Computed values

IrSnSe (P2_1/c, monoclinic), wavelength: 850, thickness: 800, diameter: 10, bias: 2.8, gap: HSE06, bands: hse06, shift: 0.19
functional: AMSET (on HSE06's bands)
remark: with an input set by hand
electron mobility in the photodiode: 16.1 cm²/(V s)
photodiode hole mobility μ_h: 262.7 cm²/(V s)

AlZnSbTe (R3m, rhombohedral)
functional: r²SCAN+rVV10
shear modulus G: 29 GPa
E: 73 GPa

TcSb2 (Pnnm, orthorhombic)
functional: r2SCAN meta-GGA
shear modulus G: 68 GPa
E: 170 GPa

C15 LaMg2 (Fd-3m), (100) surface
functional: r2SCAN meta-GGA
WF: 3.18 eV

Si2Se (Ama2, orthorhombic)
functional: a fit to the RPA's screening (on r²SCAN's bands)
reciprocal screening length: 1.22 Å⁻¹

TiZrCa2Si2O10 (P-1, triclinic)
functional: r2SCAN meta-GGA
lattice thermal conductivity along the most conductive direction at room temperature (BTE, r2SCAN): 3.78 W/mK

Zr2MgO5 (Cmcm, orthorhombic)
functional: r2SCAN meta-GGA
phononic thermal conductivity κ_ph parallel to the crystallographic a axis at room temperature from the BTE at the r2SCAN level: 10.33 W/mK
lattice thermal conductivity along the b axis at room temperature (BTE, r2SCAN): 8.12 W/mK
phonon thermal conductivity along the c axis at room temperature from r2SCAN Boltzmann transport calculations: 10.09 W/mK
mean free path above which phonons carry half of the heat at room temperature (Boltzmann transport, r²SCAN): 78.9 nm
mean κ_lat at room temperature with no phonon–isotope scattering (r2SCAN phonon BTE): 9.58 W/mK
four-phonon (4ph) share of scattering among the phonons responsible for heat transport at room temperature from the Peierls–Boltzmann equation in r2SCAN: 7.9 %

VZn2BiO6 (Pnma, orthorhombic)
functional: r2SCAN meta-GGA
remark: without LO-TO splitting
highest-frequency Γ mode without LO–TO splitting: 950 cm⁻¹

layered perovskite strontium orthotitanate
functional: HSE06 hybrid DFT
calculated E_g^dir: 3.71 eV
calculated electronic band gap E_g with SOC included: 3.54 eV
experiment: band gap = 3.52 eV (powder, 295 K, diffuse reflectance)

Cu2Ga2TeS3 (C2), gap: HSE06, wavelength: 589, thickness: 500
functional: r²SCAN+rVV10 with independent particles and HSE06's gap, where absorption reaches 1 per μm
threshold energy hν for an absorption coefficient of 1 per micron: 1.92 eV

AlCdSbTe (Pca2_1, orthorhombic)
functional: r²SCANh
ε_∞: 8.24
lowest optical phonon frequency at Γ: 36 cm⁻¹
ω_max(Γ) with LO–TO splitting: 331 cm⁻¹

Hf3BN2 (Immm, orthorhombic)
functional: r²SCAN with the coupling to phonons
electronic specific heat coefficient γ calculated with r2SCAN: 4.21 mJ/(mol K²)